First-principles data

MACE-MPA-0 (machine-learned potential) run on GeO2 (Fm-3m) finished: heat of formation = -1.22 eV atom⁻¹ [experiment: GeO2 (phase not stated): formation enthalpy = -535 kJ/mol]
AM05 run on hexagonal sodium bromide (NaBr) (P63/mmc), started as wurtzite finished: heat of formation = -1.56 eV atom⁻¹ [experiment: NaBr (Fm-3m): formation enthalpy = -359.9 kJ/mol, or -1.865 eV/atom (298 K, thermochemical tables)]
DFT (PBEsol) run on rhombohedral BaNb2V2O11 (R-3m) (remark: doubtful: it includes the strain energy of another functional's geometry) finished: heat of formation = -2.68 eV atom⁻¹
PET-MAD-S 1.6 (machine-learned potential) run on trigonal ordered ZnSe0.75Te0.25 (P3m1) finished: heat of formation = -0.78 eV atom⁻¹
DFT (PBE) run on trigonal ordered MoSe0.5Te1.5 (P3m1) (remark: doubtful: it includes the strain energy of another functional's geometry) finished: heat of formation = -0.28 eV atom⁻¹
DFT (PBEsol) run on triclinic ordered Hf0.5Zr0.5SSe (P1), P1 order with 50% unlike pairs finished: heat of formation = -1.07 eV atom⁻¹
DFT-LDA run on rhombohedral ZrNbCN (R3m) finished: heat of formation = -1.47 eV atom⁻¹
DFT (PBE) run on SrSnS3 (R3m) finished: heat of formation = -0.74 eV atom⁻¹
DFT (PBE) run on tetragonal RuFe2Co (P4/mmm) finished: heat of formation = 0.09 eV atom⁻¹
DFT (PBEsol) run on ZnCoTe2 (Pmmm) finished: heat of formation = 0.08 eV atom⁻¹
DFT (PBEsol) run on monoclinic TaVSe5 (Pm) (remark: doubtful: it includes the strain energy of another functional's geometry) finished: heat of formation = -0.28 eV atom⁻¹
DFT-LDA run on WBiI (P-6m2) (remark: doubtful: it includes the strain energy of another functional's geometry) finished: heat of formation = 0.51 eV atom⁻¹
PET-MAD-S 1.6+D3(BJ) (machine-learned potential) run on monoclinic BiSb3Se2Te4 (Pm) finished: heat of formation = -0.25 eV atom⁻¹
DFT (PBEsol) run on trigonal CdSnSTe (P3m1) finished: heat of formation = -0.27 eV atom⁻¹
DFT (PBEsol) run on rhombohedral Hf3CN (R-3) (remark: doubtful) finished: heat of formation = -1.18 eV atom⁻¹
PBE+U run on monoclinic Cs2MnAs2O7 (Cc) finished: heat of formation = -2.00 eV atom⁻¹